Compound  Symmetry  System  Method  Remark  Result  expt.
La-Ni-Al-Ga compound La2Ni8AlGa  P-6m2, No. 187  -  PBEsol  -  lattice constant a 5.113 Å; lattice constant c 7.654 Å; density 8.089 g/cm³; mean distance to the nearest neighbour 2.498 Å; shortest distance from Ga to its first shell of neighbours 2.433 Å; longest distance from Ga to its first shell of neighbours 2.433 Å  -
La4Mn3RuSi4 (lanthanum manganese ruthenium silicide)  Pmm2, No. 25  -  PBEsol  -  formation energy -0.58 eV per atom  -
Pt-Mn compound PtMn  P4/mmm, No. 123  -  LDA (VWN)  not the ground state  calculated band gap 0.00 eV  band gap = 0 eV (metallic, no gap)
TeBr2  P42/mnm  at 4 GPa  r2SCAN+D3(BJ)  -  volume 33.7 Å³ per atom  -
GePbSn2  P3m1, No. 156  -  PBE  without LO-TO splitting  highest zone-center phonon 191 cm⁻¹  -
matlockite-type calcium hydride bromide  -  +2% biaxial strain in (001), no Poisson relaxation  r2SCAN+D3(BJ)  -  energy relative to the unstrained cell 4.978 meV/atom; mean in-plane stress, positive in tension 1.976 GPa  -
Al3As3Ga2P2  Cm, No. 8  -  BLYP  -  hole mass (harmonic mean over directions) 0.189 m_e  -
hcp magnesium  P63/mmc, No. 194  (11-20) biaxial strain, ε = -3.6%  PBE  without LO-TO splitting  highest zone-center phonon 294 cm⁻¹  unstrained Mg (hcp, P63/mmc): highest zone-centre phonon = 7.23 THz (290 K, Γ3+ mode, from force-constant fit to measured phonon data)
In4SSe3  Pm-3m, No. 221  -  r²SCAN  -  density of states within about 0.2 eV of the Fermi level 0.477 states/eV per atom  -
MoSSe  P-6m2, No. 187  +2% biaxial strain in (0001), no Poisson relaxation  MACE-MPA-0+D3(BJ) (machine-learned potential)  -  lowest optical phonon at the zone centre (negative if imaginary) 16.63 cm⁻¹  -
Ga2PSb  P-4m2  +3% biaxial strain in the (001) plane, other dimensions held  HSEsol  -  calculated smallest direct gap 0.636 eV  -
Ba2TiNbO6  P4/mmm  -  PBE  -  density 6.229 g/cm³; mean distance to the nearest neighbour 2.198 Å; lattice constant a 4.086 Å; lattice constant c 8.167 Å; mean distance from the Ba site to its 12 nearest neighbours 2.889 Å  -
LiMg14Hf  Amm2  -  PBEsol  -  volume 22.1 Å³ per atom  -
Nb-Ta compound NbTa  Cmmm, No. 65  -  PBE  without LO-TO splitting  highest zone-center phonon 164 cm⁻¹  -
zirconium silicon sulfide  P4/nmm, No. 129  -  PW91  -  volume 17.2 Å³ per atom  volume = 16.95 Å³/atom (diffraction)
GeNiPtSi  Pm, No. 6  -0.75% uniaxial strain parallel to [010]  PBE  -  volume 14.2 Å³ per atom  -